Computed values

| crystal | space group | case | functional | result | experiment |
|---|---|---|---|---|---|
| SnSi5C6 | P3m1 | substitutional nitrogen impurity at the carbon site (site 1 of 6), 1 in every 18 substituted | DFT (PBE) | lattice parameter a 3.174 angstrom; unit-cell parameter c 15.62 angstrom; mean distance between the dopant and its 4 nearest neighbours 1.951 angstrom; per-atom volume change ΔV/V0 -0.504 % | - |
| In4AlP4Sb | I-4 | - | DFT (PBEsol) | lattice parameter a 9.327 angstrom; unit-cell parameter c 5.908 angstrom; ρ 4.729 g/cc; mean nearest-neighbour (NN) spacing 2.489 angstrom; average distance d_avg from P to the 4 nearest atoms 2.513 angstrom | - |
| Ni3CoSi8 | Pmmm | substitutional iron impurity at the nickel site (site 1 of 2), 1 in every 6 substituted | DFT (PBE) | lattice parameter a 3.797 angstrom; lattice parameter b 5.406 angstrom; unit-cell parameter c 7.636 angstrom; mean distance between the dopant and its 8 nearest neighbours 2.314 angstrom; per-atom volume change ΔV/V0 -0.852 % | - |
| AlB2-type VB2 | - | - | DFT (PBE) | lattice parameter a 2.999 angstrom; unit-cell parameter c 3.037 angstrom | a = 3, c = 3.05 Å (AlB2 type, approximate) |
| filled skutterudite Fe4LaP12 | - | - | DFT (PBE) | lattice parameter a 7.827 angstrom | a = 7.832 Å (powder) |
| RhCo | C2/m | - | DFT (PBEsol) | lattice parameter a 9.409 angstrom; lattice parameter b 2.622 angstrom; unit-cell parameter c 4.461 angstrom; ρ 11.04 g/cc; mean nearest-neighbour (NN) spacing 2.529 angstrom; cell angle beta (conventional cell) 117.8 degrees | - |
| Co9S8 | I4/mmm | substitutional copper impurity at the cobalt site (6-fold site), 1 in every 18 substituted | r2SCAN meta-GGA | lattice parameter a 6.937 angstrom; unit-cell parameter c 9.794 angstrom; mean distance between the dopant and its 6 nearest neighbours 2.429 angstrom; per-atom volume change ΔV/V0 2.691 % | - |
| NiCo2S4 | I41/amd | - | DFT (PBE) | lattice parameter a 6.609 angstrom; unit-cell parameter c 9.332 angstrom | - |
| Sc2AlN3 | I4/mmm | - | r2SCAN meta-GGA | lattice parameter a 3.119 angstrom; unit-cell parameter c 13.01 angstrom; ρ 4.169 g/cc; mean nearest-neighbour (NN) spacing 2.087 angstrom; closest atom–atom distance 2.062 angstrom | - |
| ordered Mg0.25Cd0.75Te | R3m | substitutional indium impurity at the cadmium site (site 2 of 3), 1 in every 12 substituted | DFT (PBEsol) | lattice parameter a 4.608 angstrom; unit-cell parameter c 44.88 angstrom; mean distance between the dopant and its 4 nearest neighbours 2.895 angstrom; per-atom volume change ΔV/V0 1.268 % | - |
| θ-Al2O3 | - | - | DFT (PBE) | lattice parameter a 11.91 angstrom; lattice parameter b 2.936 angstrom; unit-cell parameter c 5.662 angstrom; ρ 3.526 g/cc; mean nearest-neighbour (NN) spacing 1.800 angstrom; cell angle beta (conventional cell) 104.0 degrees | a = 11.854, b = 2.904, c = 5.622 Å (neutron powder diffraction, on the paper's own axes), density 3.56 g/cm³ (θ, monoclinic) |
| AlGaNAs | P3m1 | substitutional germanium impurity at the arsenic site, 1 in every 9 substituted | DFT (PBE) | lattice parameter a 3.599 angstrom; unit-cell parameter c 6.083 angstrom; mean distance between the dopant and its 4 nearest neighbours 2.417 angstrom; per-atom volume change ΔV/V0 -0.324 % | - |